Computed values

When MgAl3SiAs5 in C2221 is calculated with r2SCAN meta-GGA, the net moment is 0.00 μB/atom.
We ran r2SCAN meta-GGA on SrEuNb₂O₆ in #44 and found that its density is 6.65 g/cm³, its energy above competing phases is 12 meV/atom, its cohesive energy is 6.46 eV/atom and its states at Fermi level is 0.29 per eV per atom.
We ran r2SCAN meta-GGA on Co₆NiRhH₂ in #225 and found that its volume is 9.3 Å³/atom.
We ran r²SCAN+U+rVV10 fit to orders, mean field on NiInCl3 in Pm-3m and found that its mean-field Néel temperature by the fit to orders is 530 K.
When NiBO₃ in #167 is calculated with r²SCAN+rVV10, the largest atomic moment is 1.00 μB, the magnetisation is 0.29 T, the size of the spin polarisation at Fermi level is 100 % and the lead of parallel spins over the best other order is 33 meV per magnetic atom.
We ran r2SCAN meta-GGA on Sc4OsCl4 in C2/c and found that its theoretical least direct gap is 0.89 eV.
We ran r²SCAN+U on LiCrGeO₄ in #91 and found that its net moment is 0.00 μB/atom.
When lutetium chloride in #167 is calculated with HSE06 hybrid DFT, the theoretical least direct gap is 6.37 eV.
We ran r²SCAN+rVV10 on NaOH in I41md and found that its density is 2.39 g/cm³, its energy above competing phases is 51 meV/atom and its cohesive energy is 3.53 eV/atom. Experimentally, NaOH (Cmcm) has a density of 2.03 g/cm³ and a cohesive energy of 999.75 kJ/mol (298 K).
When CsTl₄F₅ in #82 is calculated with HSE06 hybrid DFT, the theoretical least direct gap is 3.63 eV, the density is 5.92 g/cm³ and the energy above competing phases is 56 meV/atom.
We ran HSE06 hybrid DFT on ZnAl₃ZrN₅ in #160 and found that its theoretical least direct gap is 3.86 eV.
We ran DD-r²SCANH on diaspore-type scandium oxyhydroxide and found that its excess of the least direct gap over the band gap by DD-r2SCANH is 0.06 eV.
When Tl₂Hg₃S₄ in #72 (NM calculation) is calculated with r²SCAN+rVV10, the energy of formation is -0.28 eV/atom.
When CaYbS₂ in #123 is calculated with r2SCAN meta-GGA, the energy of formation is -2.45 eV/atom.
We ran an optimally tuned hybrid (PBE-based, with a spin-orbit correction) on LuBiSe₃ in #12 and found that its theoretical excess of the least direct gap over the band gap, by the optimally tuned hybrid is 0.14 eV.
When iron(II) iodide in #58 is calculated with r2SCAN meta-GGA, the net moment is 0.00 μB/atom.
We ran r²SCAN+rVV10 on LaTh2PS4 in Pna21 and found that its density is 6.71 g/cm³ and its cohesive energy is 6.33 eV/atom.
We ran DFT (PBE) on Zr₂VW₃ in #166 and found that its volume is 18.1 Å³/atom.
When β-calcium pentafluoroaluminate is calculated with r2SCAN meta-GGA, the electronic permittivity by r2SCAN is 1.97.
We ran r2SCAN meta-GGA on YScGe in #139 and found that its energy of formation is -0.85 eV/atom.
We ran r2SCAN meta-GGA on zinc thioaluminate in #227 and found that its density is 3.27 g/cm³, its energy above competing phases is -27 meV/atom and its cohesive energy is 4.13 eV/atom. In experiments on ZnAl2S4 (Fd-3m), the density is 3.3 g/cm³ (spinel, experimental density).
When Y₂Tl in #194 is calculated with r2SCAN meta-GGA, the energy of formation is -0.40 eV/atom.
When Co₃Cr₃Se₈ in #166 is calculated with r2SCAN meta-GGA, the density is 5.78 g/cm³, the energy above competing phases is 26 meV/atom and the cohesive energy is 3.80 eV/atom.
We ran r2SCAN meta-GGA on Os2HfGe in Fm-3m and found that its volume is 15.4 Å³/atom.
When Ba₂CdAs₂ in #72 is calculated with r²SCAN+rVV10, the density is 5.52 g/cm³, the energy above competing phases is 36 meV/atom and the cohesive energy is 3.51 eV/atom.
When Li3ZnGaGe4 in P63mc is calculated with DFT (PBE), the net moment is 0.00 μB/atom.
We ran r²SCAN+U on lithium nickel oxide in #15 and found that its energy of formation is -1.50 eV/atom. In experiments on LiNiO2 (R-3m), the formation enthalpy is -593.2 kJ/mol (powder, 298 K, high-temperature oxide melt drop solution calorimetry).
We ran r2SCAN meta-GGA on LiV₂Cl₆ in #58 and found that its states at Fermi level is 0.319 per eV per atom.
When ZnMnTaVO₆ in #146 is calculated with r2SCAN meta-GGA, the density is 6.88 g/cm³ and the cohesive energy is 5.88 eV/atom.
When La₇Sb₃As₆ in #225 is calculated with r2SCAN meta-GGA, the volume is 30.9 Å³/atom.
When NaLa2OsO6 in P21/c is calculated with r2SCAN meta-GGA, the density is 7.24 g/cm³, the energy above competing phases is -37 meV/atom and the cohesive energy is 6.06 eV/atom.
When CuBe in Pm-3m is calculated with r²SCAN+rVV10, the energy of formation is -0.11 eV/atom.